With LDA, we obtain for A15 Mo₃Si a formation energy from the elements of -0.37 eV atom⁻¹. Experiment gives it a formation enthalpy of -125 kJ/mol (give or take 0.016, at 298 K, by combustion calorimetry).

With r2SCAN, we obtain for hexagonal Y₂Nb₂N₄SeS (space group #187) (1/1 SL) (remark: doubtful: it includes the strain energy of another functional's geometry) a formation energy from the elements of -1.58 eV atom⁻¹.

With PW91, we obtain for cristobalite-like GeSe₂ (space group #122) (remark: doubtful: it includes the strain energy of another functional's geometry) a formation energy from the elements of -0.25 eV atom⁻¹. In experiments on GeSe2 (phase not stated), the formation enthalpy is -90 kJ/mol (298 K).

With r2SCAN, we obtain for tetragonal Al₄P₂AsSb (space group #82) (remark: doubtful: it includes the strain energy of another functional's geometry) a formation energy from the elements of -0.56 eV atom⁻¹.

Calculations on tetragonal AgCuNiIn (space group #123) (2/2 SL) with PBE yield a formation energy from the elements of 0.04 eV atom⁻¹.

With r²SCAN+D3(BJ), we obtain for a sheet of BiSbSe2Te (remark: doubtful: it includes the strain energy of another functional's geometry) a formation energy from the elements of -0.20 eV atom⁻¹.

Calculations on orthorhombic Fe₂Pt₄CuNi (space group #51) (2/2 SL) with PBE yield a formation energy from the elements of -0.19 eV atom⁻¹.

Calculations on a nanosheet of MoTe₂ with PET-OMat-S (machine-learned potential) (remark: doubtful: it includes the strain energy of another functional's geometry) yield a formation energy from the elements of -0.28 eV atom⁻¹.